Calculated properties

* Zn3CdS2SeTe [Cm, no. 8], (001) in-plane biaxial strain of +0.5%: DFT (PBEsol) volume 24 Å³/atom
* WAlN2 [P3m1, no. 156], (0001) in-plane biaxial strain of +2.4%: PET-OMAD-S (machine-learned potential) energy relative to the unstrained cell 19.71 meV/atom, mean in-plane stress, positive in tension 10.95 GPa
* β-Si3N4: r2SCAN meta-GGA volume 10 Å³/atom [experiment: volume 10.42 Å³/atom (diffraction)]
* Al3PAs2 [I-4m2, no. 119], [100] axis strained uniaxially by -1.5%: DFT (PBE) static dielectric constant 11
* InNbS4 [P-6m2, no. 187], (0001) in-plane biaxial strain of +2.4%: PBE+D3(BJ) strain normal to the (0001) plane -5.047 %
* LaCeH6 [R-3m], -3.6% biaxial strain in the (11-20) plane: DFT (PBEsol) spin polarisation near the Fermi level 94.57 %, largest spin moment on one atom 0.858 μB, energy relative to the unstrained cell 14.89 meV/atom, mean in-plane stress, positive in tension -6.435 GPa
* CeAl4 [I4/mmm, no. 139]: SevenNet-l3i5 (machine-learned potential) (remark: without LO-TO splitting) highest zone-center phonon 401 cm-1
* Ti4CN3 [Pmmm], at 6 GPa: DFT (PBEsol) lattice constant a 2.968 Å, lattice constant b 4.196 Å, lattice constant c 11.88 Å, density 5.511 g/cm³, mean distance to the nearest neighbour 2.091 Å, shortest distance from C to its first shell of neighbours 2.085 Å
* Hf3WO8 [Cmmm], -0.5% biaxial strain in the (001) plane: DFT (PBE) volume 12 Å³/atom
* In2AlSb3 [I-4m2, no. 119]: DFT (PBE) bulk modulus 41 GPa
* CdS [P3221], on the lattice of HgS: rev-vdW-DF2 computed band gap 0.3 eV [experiment: unstrained CdS (P63mc): band gap 2.42 eV (bulk)]
* Ti4S5Se3 [P3m1]: GFN1-xTB (tight binding) (remark: doubtful: it relaxed to a cell whose proportions differ from the given one's by over 8%) volume 18 Å³/atom
* ZrNbCN [P4/mmm, no. 123]: MS2 volume 12 Å³/atom
* γ-LiBO2, [001] axis strained uniaxially by -1%: GW (G₀W₀@PBE) computed band gap 10.0 eV [experiment: unstrained LiBO2 (P21/c): optical gap 7.56 eV (vacuum-UV transmission cutoff)]
* TaIrSi [Pnma, no. 62]: optB88-vdW density of states within about 0.4 eV of the Fermi level 0.338 states/eV per atom
* Ga2AlAs3 [P3m1, no. 156]: RPBE shear modulus (Hill average) 39.42 GPa, Young's modulus (Hill average) 96.76 GPa, elastic constant C11 117.9 GPa, elastic constant C12 33.13 GPa, elastic constant C13 26.22 GPa
* Nb5N6 [P63/mcm, no. 193], (10-10) in-plane biaxial strain of -1%: PET-MAD-S 1.6 (machine-learned potential) volume 11 Å³/atom [experiment: unstrained Nb5N6 (P63/mcm): volume 11.02 Å³/atom (diffraction)]
* Fe2MnNiB2 [Fmm2, no. 42]: DFT (PBE) magnetic moment 1.0 μB/atom
* HgSnSeTe [Ima2, no. 46], 6 GPa: DFT (PBE) computed band gap 0.0 eV
* BaCaHfZrO6 [I-4, no. 82], (100) in-plane biaxial strain of -0.5%: DFT (PBEsol) electron effective mass 1.24 m_e
* TiTaMo4 [Amm2, no. 38], [001] axis strained uniaxially by +2.4%: PET-OMat-S (machine-learned potential) volume 16 Å³/atom
* VSeTe [P-3m1, no. 164]: PET-OMat-S (machine-learned potential) (remark: doubtful: it includes the strain energy of another functional's geometry) formation energy -0.5 eV/atom
* ReMoS4 [P-6m2, no. 187]: PBE+D3(BJ) density of states within about 0.2 eV of the Fermi level 0.564 states/eV per atom
* LuYNi4Si4 [C2/m, no. 12]: SevenNet-l3i5 (machine-learned potential) volume 15 Å³/atom
* wurtzite GaN [P63mc], at 8 GPa: DFT (PBEsol) (remark: without LO-TO splitting) highest zone-center phonon 713 cm-1 [experiment: GaN (P63mc) at ambient pressure: highest zone-centre phonon 692 cm⁻¹ (300 K, inelastic x-ray scattering)]
* VCoNiSi3 [R3m, no. 160], [0001] axis strained uniaxially by +2.4%: DFT-LDA density of states within about 0.4 eV of the Fermi level 0.549 states/eV per atom
* InGa3Al2N6 [P3m1], +1.2% biaxial strain in the (0001) plane: DFT (PBE) lattice constant a 3.282 Å, lattice constant c 15.79 Å, density 5.209 g/cm³, mean distance to the nearest neighbour 1.960 Å, shortest distance from N to its first shell of neighbours 1.901 Å, longest distance from N to its first shell of neighbours 2.209 Å
* ScGaO3 [R3c, no. 161], uniaxial strain ∥ [0001]: -3%, transverse dimensions constant: DFT (PBEsol) computed band gap 4.2 eV
* NbTaCSi [R3m, no. 160]: rev-vdW-DF2 density of states within about 0.2 eV of the Fermi level 0.675 states/eV per atom, mean Fermi velocity 4.941 10⁵ m/s
* CaCdF4 [R-3m, no. 166], (10-10) in-plane biaxial strain of +0.75%: DFT-LDA electron effective mass 0.54 m_e
* SnSi4C5 [I-4m2, no. 119]: DFT-LDA (remark: doubtful: it includes the strain energy of another functional's geometry) formation energy 0.0 eV/atom
* LaGeAlTiO6 [F-43m, no. 216], using the LaSnAlTiO6 cell parameters: HSE06 hybrid DFT computed band gap 4.0 eV